Simulation summary

Task: estimate the r2SCAN result for AlScIn2N4 [P2/m, No. 10].
Answer: wavenumber of the lowest-lying optical phonon at the Brillouin zone centre (negative if imaginary) 125.5 cm^-1, mean κ_lat (T = 300 K) 4.883 W/m-K and average κL at 300 K (isotopically pure) 4.885 W/m-K

Q: What does PBEsol give for Y2AuAg [Amm2, No. 38]?
A: The wavenumber of the lowest-lying optical phonon at the Brillouin zone centre (negative if imaginary) is 80.12 cm^-1.

Q: What does PBEsol give for LiAgPb2I6 [R3, No. 146]?
A: The wavenumber of the lowest-lying optical phonon at the Brillouin zone centre (negative if imaginary) is 30.77 cm^-1, the average ε∞ is 6.489 and the isotropically averaged refractive index n(λ → ∞) is 2.547.

Q: What does PET-OMAD-S (machine-learned potential) give for Mo6PtRh [Pm-3, No. 200]?
A: The wavenumber of the lowest-lying optical phonon at the Brillouin zone centre (negative if imaginary) is 95.41 cm^-1.

Task: estimate the r2SCAN result for KMgBi [P4/nmm, No. 129] (under 2 GPa).
Answer: wavenumber of the lowest-lying optical phonon at the Brillouin zone centre (negative if imaginary) 60.03 cm^-1, mean κ_lat (T = 300 K) 4.623 W/m-K, lattice thermal conductivity κ⊥ (normal to c) at 300 K 5.849 W/m-K, lattice contribution to the c-axis thermal conductivity at 300 K 2.172 W/m-K and average κL at 300 K (isotopically pure) 4.702 W/m-K
Experiment gives KMgBi (P4/nmm) at ambient pressure a thermal conductivity of 3.4 W/(m K) (single crystal, in the basal plane, 300 K, steady-state heater and sink) and a thermal conductivity of 0.929 W/(m K) (single crystal, along c, 300 K, steady-state heater and sink).

Task: estimate the SevenNet-0 (machine-learned potential) result for HfZrMoPd [P4mm, No. 99] (remark: doubtful: it relaxed to a cell whose proportions differ from the given one's by over 8%).
Answer: wavenumber of the lowest-lying optical phonon at the Brillouin zone centre (negative if imaginary) 75.11 cm^-1

Task: estimate the LDA+U result for AlVO4 [F-43m].
Answer: wavenumber of the lowest-lying optical phonon at the Brillouin zone centre (negative if imaginary) -51.10 cm^-1

Q: What does PBEsol give for SnSiO4 [I-4, No. 82] (under 2.5 GPa)?
A: The wavenumber of the lowest-lying optical phonon at the Brillouin zone centre (negative if imaginary) is 136.0 cm^-1.

Q: What does HSE06 give for CdZn3Se2Te2 [Cm] (+1.2% biaxial strain in the (001) plane)?
A: The wavenumber of the lowest-lying optical phonon at the Brillouin zone centre (negative if imaginary) is 41.85 cm^-1.

Q: What does LDA give for AlGa2NAs2 [Imm2, No. 44] (+2.25% [100] uniaxial strain)?
A: The wavenumber of the lowest-lying optical phonon at the Brillouin zone centre (negative if imaginary) is 65.89 cm^-1.

Q: What does MACE-MPA-0 (machine-learned potential) give for WNbC2 [Pmm2]?
A: The wavenumber of the lowest-lying optical phonon at the Brillouin zone centre (negative if imaginary) is 138.3 cm^-1.

Q: What does PBEsol give for K2CaH3F [Immm, No. 71] ((001) in-plane biaxial strain of +1%, no out-of-plane cell relaxation)?
A: The wavenumber of the lowest-lying optical phonon at the Brillouin zone centre (negative if imaginary) is 61.84 cm^-1.

Task: estimate the r2SCAN result for HgCd3Te4 [Amm2].
Answer: wavenumber of the lowest-lying optical phonon at the Brillouin zone centre (negative if imaginary) 20.20 cm^-1

Q: What does PBEsol give for Sn5S4Se [I4/mmm, No. 139]?
A: The wavenumber of the lowest-lying optical phonon at the Brillouin zone centre (negative if imaginary) is 23.49 cm^-1.

Q: What does HISS give for TaAlCu4 [F-43m, No. 216]?
A: The wavenumber of the lowest-lying optical phonon at the Brillouin zone centre (negative if imaginary) is 67.18 cm^-1.

Q: What does PBEsol give for InGa2AlAs4 [P-42m, No. 111]?
A: The wavenumber of the lowest-lying optical phonon at the Brillouin zone centre (negative if imaginary) is 57.74 cm^-1.

Q: What does r2SCAN give for Mn4ZnSSeTe3 [Cm, No. 8] (remark: not the ground state)?
A: The wavenumber of the lowest-lying optical phonon at the Brillouin zone centre (negative if imaginary) is 42.25 cm^-1.

Q: What does HSEsol give for Hf2Mn3Fe [R-3m, No. 166] (remark: doubtful)?
A: The wavenumber of the lowest-lying optical phonon at the Brillouin zone centre (negative if imaginary) is 97.56 cm^-1.

Q: What does r2SCAN give for GaSiSb [P-3m1, No. 164] (same cell size and shape as GaGeSb)?
A: The wavenumber of the lowest-lying optical phonon at the Brillouin zone centre (negative if imaginary) is 46.98 cm^-1.

Q: What does LDA give for BaPtSn2 [R-3m, No. 166]?
A: The wavenumber of the lowest-lying optical phonon at the Brillouin zone centre (negative if imaginary) is 69.51 cm^-1.

Q: What does PBEsol give for antiperovskite Mg3NAs?
A: The wavenumber of the lowest-lying optical phonon at the Brillouin zone centre (negative if imaginary) is 140.4 cm^-1.

Task: estimate the MACE-MPA-0 (machine-learned potential) result for Ru3Ni2Al5 [P2/m, No. 10].
Answer: wavenumber of the lowest-lying optical phonon at the Brillouin zone centre (negative if imaginary) 132.5 cm^-1

Q: What does r2SCAN give for Cs4ZnSb2 [R-3m, No. 166]?
A: The wavenumber of the lowest-lying optical phonon at the Brillouin zone centre (negative if imaginary) is 20.58 cm^-1.

Task: estimate the HSE06 result for Hf4PdAg [Cmmm, No. 65].
Answer: wavenumber of the lowest-lying optical phonon at the Brillouin zone centre (negative if imaginary) 29.63 cm^-1

Q: What does PBEsol give for V3Cr [P4/mmm, No. 123] (same cell size and shape as Ta3Cr)?
A: The wavenumber of the lowest-lying optical phonon at the Brillouin zone centre (negative if imaginary) is 106.6 cm^-1.

Task: estimate the optPBE-vdW result for RhCuAl2 [P4/mmm, No. 123].
Answer: wavenumber of the lowest-lying optical phonon at the Brillouin zone centre (negative if imaginary) 84.58 cm^-1

Q: What does PBEsol give for CaLa2Zn [P4/mmm, No. 123] ((100) biaxial strain, ε = -1.6%)?
A: The wavenumber of the lowest-lying optical phonon at the Brillouin zone centre (negative if imaginary) is 75.00 cm^-1.

Task: estimate the PBEsol result for Ru2Al3 [I4/mmm, No. 139].
Answer: wavenumber of the lowest-lying optical phonon at the Brillouin zone centre (negative if imaginary) 145.3 cm^-1, phonon-induced electrical resistivity parallel to the basal plane at 300 K 6.744 micro-ohm cm, ρph(300 K) along c 22.31 micro-ohm cm, total EPC strength λ 0.167 and mean free path le of conduction electrons at 300 K 21.28 nm

Q: What does HSE03+SOC give for TiPdZnAl [F-43m]?
A: The wavenumber of the lowest-lying optical phonon at the Brillouin zone centre (negative if imaginary) is 117.7 cm^-1.

Q: What does HSE06 give for titanium monosilicide [P4/mmm, No. 123] (same cell size and shape as TiAl)?
A: The wavenumber of the lowest-lying optical phonon at the Brillouin zone centre (negative if imaginary) is 145.7 cm^-1.

Q: What does HSE06 give for ScPdCuSn [F-43m]?
A: The wavenumber of the lowest-lying optical phonon at the Brillouin zone centre (negative if imaginary) is 100.5 cm^-1.

Task: estimate the r2SCAN result for HgSb2S2Cl2 [C2/m, No. 12].
Answer: wavenumber of the lowest-lying optical phonon at the Brillouin zone centre (negative if imaginary) -27.99 cm^-1, average ε∞ 6.829 and isotropically averaged refractive index n(λ → ∞) 2.613